DFT results

The (011) facet of Cu(NO₃)₂ (cupric nitrate) in No. 31 was studied in r2SCAN+U (remark: may be polar), where its surface formation energy equals 0.3 J/m². RaNb₂O₆ in No. 227 was studied in DFT (r2SCAN), where its net magnetic moment μ equals 0.0 Bohr magnetons per atom. The (101) facet of Ta₂Si (ditantalum silicide) in No. 140 was studied in DFT (r2SCAN), where its surface formation energy equals 2.8 J/m². the (100) rock salt calcium monotelluride surface was studied in r2SCAN+rVV10, where its ionization potential (IP) equals 4.9 eV. Within DFT (r2SCAN), SrCu2GeSe4 in P3121 is found to have an atomic volume of 24 Å³/atom. The (101) surface of Zn4AsS2Cl in I-4 was studied in DFT (r2SCAN), where its surface formation energy equals 0.5 J/m². Si9Se2 in P-4m2 was studied in hybrid DFT (HSE06), where its calculated Eg (direct) equals 0.81 eV and its calculated Eg (with SOC) equals 0.79 eV. Within DFT (r2SCAN), TiTaMo₂ in No. 225 is found to have an atomic volume of 16 Å³/atom. Within r2SCAN+rVV10, HgMo₂Te₄ in No. 187 is found to have an E_f of -0.2 eV per atom. LiSc6RhBr12 in R-3 was studied in DFT (r2SCAN), where its bulk modulus B0 equals 25 GPa. RaCa7W8O32 in C2 was studied in r2SCANh, where its net magnetic moment μ equals 0.0 Bohr magnetons per atom. Within r2SCAN+rVV10, Ga₄Al₄GeSiSb₄Te₂ in No. 16 is found to have a crystal density of 4.64 g/cm3 and a cohesive energy of 3.47 eV per atom. Ti₆RhGa in No. 123 was studied in DFT (r2SCAN), where its largest local moment equals 1.43 μB, its μ_0M_s equals 0.55 T, its spin polarization ratio at the Fermi energy (absolute value) equals 72 % and its magnetic energy difference ΔE = E_other − EFM (lowest-energy other order) equals 92 meV per magnetic atom. ZnSnBrF₃ in No. 160 was studied in optB86b-vdW, where its atomic volume equals 25 Å³/atom. Within DFT (r2SCAN), Ni6Ru7Al12Te in P-4m2 is found to have a crystal density of 7.09 g/cm3, a formation energy with respect to competing phases of 75 meV atom⁻¹, a cohesive energy of 5.18 eV per atom and a total DOS at the Fermi energy of 0.38 per eV per atom. Within DFT (r2SCAN), Li₅Y₅Al₄Si₂P₄N₂₀ in No. 82 is found to have a net magnetic moment μ of 0.0 Bohr magnetons per atom. Within DFT (r2SCAN), Ba2BiInO6 in Fm-3m is found to have an E_f of -2.1 eV per atom. Within DFT (r2SCAN), BaHf₂N₃ in No. 164 is found to have an E_f of -1.6 eV per atom. Within r2SCANh, Cu₁₂Zn₆TiSi₅Te₁₂S₁₂ in No. 5 is found to have an atomic volume of 22 Å³/atom. Co3(PO4)2 in Cmce was studied in hybrid DFT (HSE06), where its calculated Eg (direct) equals 3.98 eV, its crystal density equals 4.65 g/cm3 and its formation energy with respect to competing phases equals 76 meV atom⁻¹. Measurements on Co3(PO4)2 (monoclinic, P21/c) find a density of 3.8 g/cm³. Sm₅Pt₂Pb in No. 140 was studied in DFT (r2SCAN) (remark: 4f moments left out), where its net magnetic moment μ equals 0.1 Bohr magnetons per atom. V₁₃O₃₃ in No. 8 was studied in r2SCAN+U, where its crystal density equals 2.86 g/cm3 and its formation energy with respect to competing phases equals 64 meV atom⁻¹. Ta2BC in Cmcm was studied in DFT-PBEsol, where its crystal density equals 14.29 g/cm3, its formation energy with respect to competing phases equals 34 meV atom⁻¹ and its total DOS at the Fermi energy equals 0.33 per eV per atom. zinc blende cadmium(II) telluride in No. 216 was studied in r2SCANh, where its calculated Eg (direct) equals 1.65 eV, its crystal density equals 5.66 g/cm3 and its formation energy with respect to competing phases equals -357 meV atom⁻¹. Experimentally, it has a band gap of 1.44 eV (298 K) and a density of 5.85 g/cm³ (polycrystal, hot-pressed). the (10-11) Ca₂Ag₁₇ surface in No. 166 was studied in DFT (r2SCAN), where its surface formation energy equals 0.9 J/m². GdIn7TeSe19 in P21 was studied in r2SCAN+rVV10 (remark: the magnetic order is undecided), where its largest local moment equals 6.99 μB, its μ_0M_s equals 0.10 T and its magnetic energy difference ΔE = E_other − EFM (lowest-energy other order) equals 0.0 meV per magnetic atom. Ni₆Pt in No. 12 was studied in DFT (r2SCAN), where its modulus of rigidity (G) equals 97 GPa and its modulus of elasticity in tension equals 253 GPa. Ag₈MnIn₇Te₁₂Se₃I in No. 1 was studied in r2SCAN+rVV10, where its formation energy with respect to competing phases equals 28 meV atom⁻¹. Within DFT (r2SCAN), SiC (carborundum) in No. 173 is found to have an atomic volume of 11 Å³/atom. When SiC (R3m) is measured, the volume is 10.33 Å³/atom (diffraction). SrBi₂B₄O₁₀ in No. 2 was studied in DFT (r2SCAN), where its atomic volume equals 12 Å³/atom. Within DFT (r2SCAN), Pt₈Ge in No. 139 is found to have an atomic volume of 15 Å³/atom. Within DFT (r2SCAN), CaPtSiO₅ in No. 2 is found to have a crystal density of 6.17 g/cm3 and a cohesive energy of 5.57 eV per atom.